Calculated properties

- TaNb3P4 (Pmm2): PET-MAD-S 1.6 (machine-learned potential) bulk modulus K 166 GPa
- trigonal NbWAl10 (P312, #149): PET-OMat-S (machine-learned potential) bulk modulus K 110 GPa
- wurtzite GaP (P63mc): PBEsol bulk modulus K 85 GPa [expt.: GaP (F-43m): bulk modulus = 88.7 GPa]
- hexagonal SnSiC2 (P6_3mc, #186): PBE bulk modulus K 158 GPa
- cubic Cu3Sb2 (Pn-3m, #224): PBEsol bulk modulus K 80 GPa
- tetragonal W4Ag (I4/m, #87): EAM (force field) bulk modulus K 254 GPa
- rhombohedral AlInN2 (R-3m, #166): PET-MAD-S 1.6 (machine-learned potential) bulk modulus K 225 GPa
- spinel CdCr2S4 (Fd-3m, #227): SevenNet-l3i5 (machine-learned potential) bulk modulus K 77 GPa
- Fe2Ru3Ni3 (Pmmm): PET-OMat-S (machine-learned potential) bulk modulus K 212 GPa
- full-Heusler Co2CrGa: PBEsol bulk modulus K 229 GPa
- B1 AlN: PBEsol bulk modulus K 263 GPa [expt.: bulk modulus = 304 GPa (shock compression equation of state)]
- orthorhombic FeCoPtNi (Pmmm, #47): PET-OMat-S (machine-learned potential) bulk modulus K 178 GPa
- Sn2PbSi (R3m): SevenNet-l3i5 (machine-learned potential) bulk modulus K 41 GPa
- W4Mo3N7 (P3m1): PET-OMat-S (machine-learned potential) bulk modulus K 352 GPa
- gray Se: PBE bulk modulus K 10 GPa [expt.: bulk modulus = 8.3 GPa (298 K)]
- rhombohedral Cs2Ni3ZrF12 (R-3m, #166): PET-OMat-S (machine-learned potential) bulk modulus K 44 GPa